Simulation summary

Calculations on the silver mercury iodide Ag2HgI4 (space group I-42m, #121) with DFT-HSE06 yield a lattice constant a of 6.607 Å, a lattice constant c of 12.82 Å, a density of 5.481 g/cm³, a mean distance to the nearest neighbour of 2.841 Å and a mean distance from Ag to its 4 nearest neighbours of 2.862 Å. In the lab, Ag2HgI4 (I-4) shows a density of 6.1 g/cm³ (298 K).
Calculations on Mg2La2Ag3AuAl2 (space group C2) with BLYP yield a density of states within about 0.2 eV of the Fermi level of 0.781 states/eV per atom.
Calculations on SiC2N4 (space group Pn-3m) with MS0 yield an energy of formation of -0.1 eV per atom.
With PET-OMat-S (machine-learned potential), we obtain for GaAlSTe2 (space group Cc, #9) a bulk modulus of 21 GPa.
Calculations on Si3C (space group P3m1) (at 10 GPa) with DFT-r2SCAN yield a density of states within about 0.2 eV of the Fermi level of 0.219 states/eV per atom, a mean Fermi velocity of 5.906 10⁵ m/s, a Drude plasma energy (mean over directions) of 4.030 eV, a Drude plasma energy (in the basal plane) of 4.504 eV, a Drude plasma energy (along c) of 2.852 eV and a resistivity times mean free path, ρλ (mean over directions) of 19.69 10⁻¹⁶ Ω m².
With MGGAC, we obtain for La2PdCu (space group P4/mmm) a density of states within about 0.2 eV of the Fermi level of 1.040 states/eV per atom and a mean Fermi velocity of 3.759 10⁵ m/s.
Calculations on the zirconium gallium silicide Zr6GaSi (space group Pm-3, #200) with PET-OMat-S (machine-learned potential) yield a shear modulus (Hill average) of 37.19 GPa, a Young's modulus (Hill average) of 99.08 GPa, an elastic constant C11 of 167.0 GPa, an elastic constant C12 of 63.91 GPa, an elastic constant C44 of 29.83 GPa and a Poisson's ratio (Hill average) of 0.332.
Calculations on Bi2Si2O7 (space group C2/m, #12) (pressurized to 12 GPa) with r²SCAN+D3(BJ)-ATM yield a static permittivity of 16.
With DFT-r2SCAN, we obtain for the tantalum boride TaB2 (space group Pmmn, #59) a density of states within about 0.2 eV of the Fermi level of 0.445 states/eV per atom, a shear modulus (Hill average) of 166.9 GPa, a Young's modulus (Hill average) of 411.5 GPa, a Poisson's ratio (Hill average) of 0.233, a longitudinal speed of sound in a polycrystal of 6.693 km/s and a transverse speed of sound in a polycrystal of 3.949 km/s. In the lab, TaB2 (P6/mmm) shows a shear modulus of 228 GPa (powder) and a Young's modulus of 550 GPa.
Calculations on ordered BiSBr0.5Cl0.5 (space group Pmm2, #25) with SevenNet-l3i5+D3(BJ) (machine-learned potential) (remark: doubtful: it relaxed to a cell whose proportions differ from the given one's by over 8%) yield a volume of 28 Å³ per atom.
Calculations on Ba4Ge3O10 (space group I4/mmm, #139) (under uniaxial strain of +1.5% in the [110] direction) with LC-ωPBE yield a computed smallest direct gap of 7.562 eV, an energy relative to the unstrained cell of 2.486 meV/atom and a uniaxial stress, positive in tension of 4.073 GPa.
With DFT-r2SCAN, we obtain for the palladium nickel oxide PdNiO2 (space group R-3m, #166) (-0.5% (0001) biaxial strain) a density of states within about 0.2 eV of the Fermi level of 0.575 states/eV per atom, a mean Fermi velocity of 3.123 10⁵ m/s, an energy relative to the unstrained cell of 0.551 meV/atom and a mean in-plane stress, positive in tension of -1.735 GPa.